Sc substituting for Ta (15-fold site) in Ti3Ta2Si3 (Ama2) (12.5% Sc) was studied in r2SCAN, where its length of lattice vector a equals 5.184 angstrom, its unit cell dimension b equals 7.526 angstrom, its length of lattice vector c equals 12.96 angstrom, its average bond length at the dopant site (15 nearest neighbors) equals 3.057 angstrom and its change in cell volume per atom equals 1.019 %.
PtCuAl₄ (P4/mmm) was studied in PBEsol, where its length of lattice vector a equals 4.114 angstrom, its length of lattice vector c equals 5.825 angstrom, its mass density equals 6.172 g/cm3, its mean nearest-neighbor separation equals 2.508 angstrom and its minimum atomic pair distance r_min equals 2.501 angstrom.
Within PBE, a Ni-on-Rh substitution in RhAl₃ (P4/mmm) (1 out of 8) is found to have a length of lattice vector a of 2.832 angstrom, a length of lattice vector c of 7.596 angstrom, an average bond length at the dopant site (12 nearest neighbors) of 2.646 angstrom and a change in cell volume per atom of -0.816 %.
A Cd-on-Al substitution (next to 2 Cu and 5 Pt) in Pt₃CuAl₄ (R3) (dopant: Cd, 6.25%) was studied in PBE, where its length of lattice vector a equals 6.920 angstrom, its length of lattice vector c equals 8.524 angstrom, its average bond length at the dopant site (7 nearest neighbors) equals 2.757 angstrom and its change in cell volume per atom equals 1.388 %.
In₂Ga₆Te₂SbSe₅ (P3m1) (intermediate pair configuration) was studied in PBE+D3(BJ), where its length of lattice vector a equals 7.937 angstrom, its length of lattice vector c equals 15.94 angstrom and its closest separation of the Sb atom pair equals 5.606 angstrom.
Within r2SCAN, a Cl-on-C substitution in Zr₂CN (R-3m) (1 out of 8) is found to have a length of lattice vector a of 3.317 angstrom, a length of lattice vector c of 32.44 angstrom, an average bond length at the dopant site (6 nearest neighbors) of 2.540 angstrom and a change in cell volume per atom of 2.257 %.
A Co-on-Fe substitution in FeNiSi₄ (R-3m) (1 out of 4) was studied in PBE, where its length of lattice vector a equals 3.808 angstrom, its length of lattice vector c equals 18.71 angstrom, its average bond length at the dopant site (8 nearest neighbors) equals 2.320 angstrom and its change in cell volume per atom equals -0.169 %.
A Si-on-Al substitution in TiAl (titanium aluminide) (P-6m2) (1 out of 18) was studied in r2SCAN, where its length of lattice vector a equals 2.870 angstrom, its length of lattice vector c equals 4.601 angstrom, its average bond length at the dopant site (12 nearest neighbors) equals 2.827 angstrom and its change in cell volume per atom equals -0.598 %.
Within PBEsol, SnSi₃ (P-3m1) is found to have a length of lattice vector a of 4.016 angstrom and a length of lattice vector c of 13.31 angstrom.
SnGe₅ (C2/m) was studied in PBEsol, where its length of lattice vector a equals 13.66 angstrom, its unit cell dimension b equals 4.117 angstrom, its length of lattice vector c equals 11.67 angstrom and its cell angle beta (conventional cell) equals 115.2 deg.
LaCuOSe (lanthanum copper oxyselenide) (P4/nmm) was studied in PBE, where its length of lattice vector a equals 4.074 angstrom and its length of lattice vector c equals 8.855 angstrom. In experiments on it, a = 4.067, c = 8.797 Å (powder, X-ray diffraction).
Within r2SCAN, Hf substituting for Nb in Zr3NbC4 (R-3m) (1 in 4) is found to have a length of lattice vector a of 3.293 angstrom, a length of lattice vector c of 32.33 angstrom, an average bond length at the dopant site (6 nearest neighbors) of 2.307 angstrom and a change in cell volume per atom of 0.641 %.
Within rev-vdW-DF2, a Ge-on-Sb substitution in TlSbO₂ (P4mm) (1 in every 8, with -2.25% equibiaxial strain parallel to (001) in the ordered crystal's frame) is found to have a length of lattice vector a of 3.715 angstrom, a length of lattice vector c of 5.277 angstrom, an average bond length at the dopant site (4 nearest neighbors) of 1.987 angstrom and a change in cell volume per atom of -2.197 %.
Within PBE, SrAg2As2 (I4/mmm) is found to have a length of lattice vector a of 4.395 angstrom, a length of lattice vector c of 11.75 angstrom, a mass density of 6.633 g/cm3, a mean nearest-neighbor separation of 2.817 angstrom and a Sr–neighbour distance averaged over the 16 closest atoms of 3.521 angstrom.
A freestanding sheet of As₂Sb₂Se₃Te₃ was studied in PBE, where its length of lattice vector a equals 3.998 angstrom, its unit cell dimension b equals 24.29 angstrom and its thickness excluding van der Waals radii equals 4.013 angstrom.
InGaNAs (R3m) was studied in PBE, where its length of lattice vector a equals 3.713 angstrom, its length of lattice vector c equals 19.84 angstrom, its mass density equals 5.751 g/cm3, its mean nearest-neighbor separation equals 2.274 angstrom and its minimum atomic pair distance r_min equals 2.183 angstrom.
A substitutional Au dopant in fcc copper (1 out of 27) was studied in PBEsol, where its length of lattice vector a equals 3.591 angstrom, its average bond length at the dopant site (12 nearest neighbors) equals 2.585 angstrom and its change in cell volume per atom equals 2.132 %.
Ni₆CuIn₅ (Pmm2) was studied in PBEsol, where its length of lattice vector a equals 4.227 angstrom, its unit cell dimension b equals 5.144 angstrom, its length of lattice vector c equals 8.897 angstrom, its mass density equals 8.496 g/cm3, its mean nearest-neighbor separation equals 2.522 angstrom and its In–neighbour distance averaged over the 6 closest atoms equals 2.589 angstrom.
NaAgSe (P4/nmm) was studied in LDA, where its length of lattice vector a equals 4.132 angstrom and its length of lattice vector c equals 7.096 angstrom.
Fe3Co4Ni5 (Pmm2) was studied in PBEsol, where its length of lattice vector a equals 3.483 angstrom, its unit cell dimension b equals 3.484 angstrom and its length of lattice vector c equals 10.45 angstrom.
MoSi₄C₅ (P3m1) was studied in PBEsol, where its length of lattice vector a equals 3.087 angstrom and its length of lattice vector c equals 13.09 angstrom.
A Sn-on-Al substitution in ScAl₂N₃ (Immm) (1 out of 10) was studied in r2SCAN, where its length of lattice vector a equals 2.976 angstrom, its unit cell dimension b equals 4.330 angstrom, its length of lattice vector c equals 9.002 angstrom, its average bond length at the dopant site (6 nearest neighbors) equals 2.168 angstrom and its change in cell volume per atom equals 2.822 %.
Within PBE+D3(BJ), As substituting for S in Ga4Se3S (P3m1) (1 in 4) is found to have a length of lattice vector a of 3.769 angstrom, a length of lattice vector c of 15.41 angstrom, an average bond length at the dopant site (3 nearest neighbors) of 2.434 angstrom and a change in cell volume per atom of -0.384 %.
Within PBE, a Ni-on-Zn substitution in MgZnO₂ (P3m1) (1 out of 9) is found to have a length of lattice vector a of 3.304 angstrom, a length of lattice vector c of 5.183 angstrom, an average bond length at the dopant site (4 nearest neighbors) of 1.995 angstrom and a change in cell volume per atom of -0.238 %.